{"compound": "Ba4As2O(001) [I4/mmm] on a CaS(100) [Fm-3m] substrate", "method": "r2SCAN+rVV10", "work of separation per unit area [J m-2]": 0.423, "closest atomic contact across the interface [Å]": 3.16, "interface dipole potential [eV]": -0.551}
{"compound": "PbBi2Te4/PtO2 vdW heterojunction", "method": "r2SCAN+rVV10 with HSE06 band edges", "ΔEc (PbBi2Te4 relative to PtO2) [eV]": -0.461}
{"compound": "HfSiS(001) [P4/nmm] on a NaInS2(10-14) [R-3m] substrate", "method": "r2SCAN+rVV10", "remark": "this method failed a lab check: work of separation", "work of separation per unit area [J m-2]": 0.319}
{"compound": "Fm-3m LaSe(100) on Pbca PdS2(001)", "method": "r2SCAN+rVV10", "closest atomic contact across the interface [Å]": 2.73, "interface dipole potential [eV]": -2.47}
{"compound": "Au(111) [Fm-3m] on a ThSe(100) [Fm-3m] substrate, fit 2", "method": "r2SCAN+rVV10", "work of separation per unit area [J m-2]": 1.91, "closest atomic contact across the interface [Å]": 2.90, "contact potential difference Φ(Au) − Φ(ThSe) [eV]": 2.54}
{"compound": "Pt(111) [Fm-3m]/RbNdO2(10-14) [R-3m] contact, fit 3", "method": "r2SCAN+rVV10 with HSE06 band edges", "remark": "this method failed a lab check: a barrier's change between two metals on one substrate; 4f levels left out", "electron injection barrier [eV]": 3.39, "hole injection barrier [eV]": 1.40}
{"compound": "LaPd3(100) [Pm-3m] on a Rb2S5(001) [P212121] substrate", "method": "r2SCAN+rVV10", "remark": "this method failed a lab check: work of separation", "work of separation per unit area [J m-2]": 2.56}
{"compound": "Y2BiO2(001) [I4/mmm] on an InGaP2(100) [P-4m2] [zincblende (110)] substrate, fit 2", "method": "r2SCAN+rVV10", "closest atomic contact across the interface [Å]": 2.76, "interface dipole potential [eV]": -1.05}
{"compound": "Sb2S3(100) [Pnma] on top of PbTiO3(110) [Pm-3m]", "method": "r2SCAN+rVV10 with HSE06 band edges", "ΔEv (Sb2S3 relative to PbTiO3) [eV]": 1.55, "ΔEc (Sb2S3 relative to PbTiO3) [eV]": 0.626}
{"compound": "RbO(001) [Immm] on a Ge(110) [Fd-3m] substrate", "method": "r2SCAN+rVV10", "work of separation per unit area [J m-2]": 0.565, "closest atomic contact across the interface [Å]": 3.72, "interface dipole potential [eV]": -3.52}
{"compound": "MgSc2S4(100) [Fd-3m] on a GaN(11-20) [P63mc] substrate", "method": "r2SCAN+rVV10", "work of separation per unit area [J m-2]": 0.975, "closest atomic contact across the interface [Å]": 2.02, "interface dipole potential [eV]": 0.433}
{"compound": "LaS(100) [Fm-3m] on a MgO(100) [Fm-3m] substrate, fit 2", "method": "r2SCAN+rVV10", "remark": "this method failed a lab check: work of separation", "work of separation per unit area [J m-2]": 0.574}
{"compound": "SrPd2(100) [Fd-3m] on a SrMg(100) [Pm-3m] substrate", "method": "r2SCAN+rVV10", "work of separation per unit area [J m-2]": 2.23, "closest atomic contact across the interface [Å]": 2.45, "contact potential difference Φ(SrPd2) − Φ(SrMg) [eV]": 0.584}
{"compound": "interface of InGaAs (12.5% In) with In0.1875Al0.3125Ga0.5As0.875Sb0.125 grown on In0.25Al0.75As(001)", "method": "HSE06 + spin-orbit coupling", "ΔEc (In0.1875Al0.3125Ga0.5As0.875Sb0.125 relative to In0.125Ga0.875As) [eV]": 0.327, "ΔEv (In0.125Ga0.875As relative to In0.1875Al0.3125Ga0.5As0.875Sb0.125) [eV]": 0.0469, "theoretical energy gap of In0.125Ga0.875As [eV]": 0.903, "theoretical energy gap of In0.1875Al0.3125Ga0.5As0.875Sb0.125 [eV]": 1.28}
{"compound": "Si3N4(10-10) [P31c] on top of Ba3P14(010) [P21/c], fit 3", "method": "r2SCAN+rVV10 with HSE06 band edges", "ΔEv (Si3N4 relative to Ba3P14) [eV]": -1.99, "ΔEc (Si3N4 relative to Ba3P14) [eV]": 1.72}
{"compound": "InGaAs2(100) [P-4m2] [zincblende (110)] on an OsSb2(010) [Pnnm] substrate, fit 2", "method": "r2SCAN+rVV10", "work of separation per unit area [J m-2]": 1.44, "closest atomic contact across the interface [Å]": 2.56, "interface dipole potential [eV]": 0.100}
{"compound": "YB6(110) [Pm-3m]/BiFeO3(11-20) [R3c] contact", "method": "r2SCAN+rVV10 with HSE06 band edges", "remark": "this method failed a lab check: a barrier's change between two metals on one substrate", "electron injection barrier [eV]": 1.49, "hole injection barrier [eV]": 1.89}
{"compound": "cubic Fe", "space_group": "Im-3m", "system": "no spin", "method": "r2SCAN", "atomic volume [A^3/atom]": 10.1, "experiment": "Fe (Im-3m): volume = 11.73 Å³/atom (diffraction)"}
{"compound": "CuGaSe2(110) [I-42d] on a SrTiO3(110) [Pm-3m] substrate", "method": "r2SCAN+rVV10", "work of separation per unit area [J m-2]": 1.04, "closest atomic contact across the interface [Å]": 1.89, "interface dipole potential [eV]": 1.11}
{"compound": "interface of ZnCdSe (18.75% Zn) with Hg0.125Zn0.375Cd0.125Mg0.375S0.1875Se0.8125 grown on InP(001)", "method": "HSE06 + spin-orbit coupling", "ΔEc (Hg0.125Zn0.375Cd0.125Mg0.375S0.1875Se0.8125 relative to Zn0.1875Cd0.8125Se) [eV]": 0.382, "ΔEv (Zn0.1875Cd0.8125Se relative to Hg0.125Zn0.375Cd0.125Mg0.375S0.1875Se0.8125) [eV]": 0.287, "theoretical energy gap of Zn0.1875Cd0.8125Se [eV]": 1.46, "theoretical energy gap of Hg0.125Zn0.375Cd0.125Mg0.375S0.1875Se0.8125 [eV]": 2.13}
{"compound": "F-43m AlP(110) on Fm-3m Rb2S(110)", "method": "r2SCAN+rVV10 with HSE06 band edges", "ΔEv (AlP relative to Rb2S) [eV]": 0.947, "ΔEc (AlP relative to Rb2S) [eV]": 0.253}
{"compound": "LuN(100) [Fm-3m] on top of Ga3PO7(11-20) [R3m]", "method": "r2SCAN+rVV10 with HSE06 band edges", "ΔEv (LuN relative to Ga3PO7) [eV]": 3.34, "ΔEc (LuN relative to Ga3PO7) [eV]": -1.06}
{"compound": "V2AlC(0001) [P63/mmc] on a Cu2O(111) [Pn-3m] substrate", "method": "r2SCAN+rVV10", "closest atomic contact across the interface [Å]": 1.97, "interface dipole potential [eV]": 0.307}
{"compound": "a-SiO2 with a NbRu metal gate", "method": "r2SCAN", "remark": "a learned potential made the glass", "eWF [eV]": 4.11, "work function Φ of the detached electrode [eV]": 3.99, "work of separation W_sep without relaxation [J m-2]": 1.67}
{"compound": "Pt(100) [Fm-3m] on a SrGa4(112) [I4/mmm] substrate", "method": "r2SCAN+rVV10", "work of separation per unit area [J m-2]": 3.91, "closest atomic contact across the interface [Å]": 2.47, "contact potential difference Φ(Pt) − Φ(SrGa4) [eV]": 1.99}
{"compound": "WTe2/antimonene vdW heterojunction", "method": "r2SCAN+rVV10 with HSE06 band edges", "remark": "this method failed a lab check: barrier for holes", "ΔEv (antimonene relative to WTe2) [eV]": -0.0871}
{"compound": "Ga2O3(100) [C2/m] on top of GaAs(110) [F-43m]", "method": "r2SCAN+rVV10 with HSE06 band edges", "ΔEv (Ga2O3 relative to GaAs) [eV]": -2.53, "ΔEc (Ga2O3 relative to GaAs) [eV]": 0.333, "experiment": "the interface of GaAs with Ga2O3: valence band offset = 2.6 eV (GaAs's edge is the higher, film, oxide grown by MBE, internal photoemission), conduction band offset = 0.8 eV (Ga2O3's edge is the higher, film, oxide grown by MBE, internal photoemission)"}
{"compound": "Ag(001) on V2O5(001) (shcherbinaite structure)", "method": "r2SCAN+rVV10 with HSE06 band edges", "electron injection barrier [eV]": 0.525}
{"compound": "wurtzite-structured BeO(11−20)/Ni(001) interface", "method": "r2SCAN+rVV10", "interfacial distance [Å]": 2.03}
{"compound": "a-ZrO2 with a Ti3Ir metal gate", "method": "r2SCAN", "remark": "a learned potential made the glass; this method failed a lab check: effective work function on HfO₂", "eWF [eV]": 3.71}
{"compound": "Cu2SnTe3(010) [Imm2] on a Cu3TaS4(110) [P-43m] substrate", "method": "r2SCAN+rVV10", "closest atomic contact across the interface [Å]": 2.31, "interface dipole potential [eV]": 0.0833}
{"compound": "Fm-3m Al(100) on P42/nmc HgI2(001), fit 2", "method": "r2SCAN+rVV10 with HSE06 band edges", "remark": "this method failed a lab check: a barrier's change between two metals on one substrate", "electron injection barrier [eV]": 0.169, "hole injection barrier [eV]": 1.60}